First-principles data

Compound	Space group	Case	Functional	Result	experimental value
GeBi2Sb2Te7	P3m1	-	rVV10	energy of formation -0.16 eV per atom	-
As3 Ga4 Sb1	Amm2	-	GFN1-xTB (tight binding)	elastic Debye temperature 257.1 K	-
Au1 Cu2	Fm-3m	-	DFT-PBEsol	density of states within about 0.2 eV of the Fermi level 0.287 states/eV per atom; mean Fermi velocity 8.749 10⁵ m/s	-
L12 TaIr3	Pm-3m	-	PET-MAD-S 1.6 (machine-learned potential)	longitudinal speed of sound in a polycrystal 5.106 km/s; transverse speed of sound in a polycrystal 3.142 km/s; elastic Debye temperature 419.8 K	-
C1 Ge3	P-3m1	-	PET-OMat-S (machine-learned potential)	bulk modulus 69 GPa	-
Cd2 O8 S1 Se1	Amm2	+1.6% (001) biaxial strain	DFT-PBE	calculated smallest direct gap 2.144 eV	-
2H-CuAlO2	P6_3/mmc	-3.6% (0001) biaxial strain	GW (G0W0@PBE)	calculated band gap 2.94 eV	-
BaCaTi2O6	P4/mmm	-1.6% biaxial strain in the (110) plane	SevenNet-l3i5+D3(BJ) (machine-learned potential)	energy relative to the unstrained cell 6.993 meV/atom; mean in-plane stress, positive in tension -5.906 GPa	-
beta-Mn2V2O7	C2/m	+2% biaxial strain in the (100) plane	DFT-PBE	largest spin moment on one atom 4.249 μB; energy relative to the unstrained cell 4.770 meV/atom; mean in-plane stress, positive in tension 3.211 GPa	unstrained Mn2V2O7 (alpha, triclinic, P-1): ordered moment 5.19 μB (single crystal, for Mn, 4 K, single-crystal neutron diffraction refinement)
BaZnOS	Cmcm	-1% uniaxial strain along [100]	r²SCAN+D3(BJ)-ATM	volume 19.2 Å³ per atom	unstrained BaZnOS (Cmcm): volume 19.47 Å³/atom (240 K, diffraction)
Cd2 Hg1 Se4 Zn1	Cm	-2% (001) biaxial strain	PET-OMat-S (machine-learned potential)	energy relative to the unstrained cell 4.367 meV/atom; mean in-plane stress, positive in tension -1.246 GPa	-
B1 Ga2 P3	Imm2	-3% (001) biaxial strain	DFT-PBEsol	volume 16.2 Å³ per atom	-